First-principles data

We ran PET-OMAD-S (machine-learned potential) on orthorhombic Pb₃S₂Se [Cmcm, #63] (remark: without LO-TO splitting) and found that its highest zone-center phonon frequency is 184 cm⁻¹.
When cubic ScRhNiCd [F4̄3m, #216] is calculated with DFT (PBEsol) (remark: without LO-TO splitting), the highest zone-center phonon frequency is 226 cm⁻¹.
We ran HSE06 hybrid DFT on VRhSn [F-43m] (remark: without LO-TO splitting) and found that its highest zone-center phonon frequency is 235 cm⁻¹.
We ran MACE-MPA-0 (machine-learned potential) on Cd3Hg2S4Se [R3m] (remark: without LO-TO splitting) and found that its highest zone-center phonon frequency is 265 cm⁻¹.
When Ba10CaLa [I4/mmm] is calculated with r2SCAN meta-GGA (remark: without LO-TO splitting), the highest zone-center phonon frequency is 107 cm⁻¹.
We ran r2SCAN meta-GGA on Au2HgSiS3Te [Cm] (remark: without LO-TO splitting) and found that its highest zone-center phonon frequency is 508 cm⁻¹.
We ran HISS on cubic IrAgCuAl [F4̄3m, #216] (with the lattice vectors of IrPdCuAl) (remark: without LO-TO splitting) and found that its highest zone-center phonon frequency is 312 cm⁻¹.
We ran r2SCAN meta-GGA on tetragonal CuIn₂PS₂ [I4̄m2, #119] (remark: without LO-TO splitting) and found that its highest zone-center phonon frequency is 333 cm⁻¹.
When ScCa2BiO6 [R3] is calculated with r²SCAN+D3(BJ)-ATM (remark: without LO-TO splitting), the highest zone-center phonon frequency is 683 cm⁻¹.
When Cd2HgZn3S6 [P3m1] is calculated with Stillinger-Weber (force field) (remark: without LO-TO splitting), the highest zone-center phonon frequency is 450 cm⁻¹.
When TiRu6Rh [Fm-3m] is calculated with DFT (PBEsol) (remark: without LO-TO splitting), the highest zone-center phonon frequency is 237 cm⁻¹.
When TaRuCo [P63/mmc] (at 6 GPa) is calculated with r2SCAN meta-GGA (remark: without LO-TO splitting), the highest zone-center phonon frequency is 282 cm⁻¹.
When delafossite CuInO₂ (-0.75% [112̄0] uniaxial strain) is calculated with MACE-MPA-0 (machine-learned potential) (remark: without LO-TO splitting), the highest zone-center phonon frequency is 581 cm⁻¹. In experiments on unstrained CuInO2 (3-layer polytype, R-3m), the highest zone-centre phonon is 678 cm⁻¹ (powder, Raman).
When trigonal GaAl₃AsSb₃ [P3m1, #156] is calculated with PBEsol+D3(BJ) (remark: without LO-TO splitting), the highest zone-center phonon frequency is 360 cm⁻¹.
When orthorhombic La₂ScSn₂ [Immm, #71] is calculated with PET-OMAD-S (machine-learned potential) (remark: without LO-TO splitting), the highest zone-center phonon frequency is 215 cm⁻¹.
When tetragonal YOs₂Al₂B [P4/mmm, #123] is calculated with HSE06 hybrid DFT (remark: without LO-TO splitting), the highest zone-center phonon frequency is 643 cm⁻¹.
We ran DFT (PBEsol) on orthorhombic Fr₃CsBr₄Cl₄ [Amm2, #38] (remark: without LO-TO splitting) and found that its highest zone-center phonon frequency is 241 cm⁻¹.
When rhombohedral RbReCl₆ [R3̄, #148] (+1% equibiaxial strain in (101̄0), other strain components zero) is calculated with DFT (PBEsol) (remark: without LO-TO splitting), the highest zone-center phonon frequency is 372 cm⁻¹.
We ran DFT (PBEsol) on LaCo2Ga2B [P4/mmm] (+2.25% shear strain between [100] and [001]) (remark: without LO-TO splitting) and found that its highest zone-center phonon frequency is 560 cm⁻¹.
When orthorhombic Nb₂W₂C₃ [Imm2, #44] is calculated with PET-OMat-S (machine-learned potential) (remark: without LO-TO splitting), the highest zone-center phonon frequency is 710 cm⁻¹.
When rhombohedral CdIn₂SiO₆ [R3, #146] (with the lattice vectors of ZnIn₂SiO₆) is calculated with DFT (PBEsol) (remark: without LO-TO splitting), the highest zone-center phonon frequency is 747 cm⁻¹.
We ran rVV10 on CaGeI4 [C2/m] (remark: without LO-TO splitting) and found that its highest zone-center phonon frequency is 200 cm⁻¹.
When HfTiPt2W2 [Imm2] is calculated with HSE03 (remark: without LO-TO splitting), the highest zone-center phonon frequency is 257 cm⁻¹.
We ran HSE06 hybrid DFT on tetragonal Ga₂GeSe [I4̄2d, #122] (under 4 GPa) (remark: without LO-TO splitting) and found that its highest zone-center phonon frequency is 316 cm⁻¹.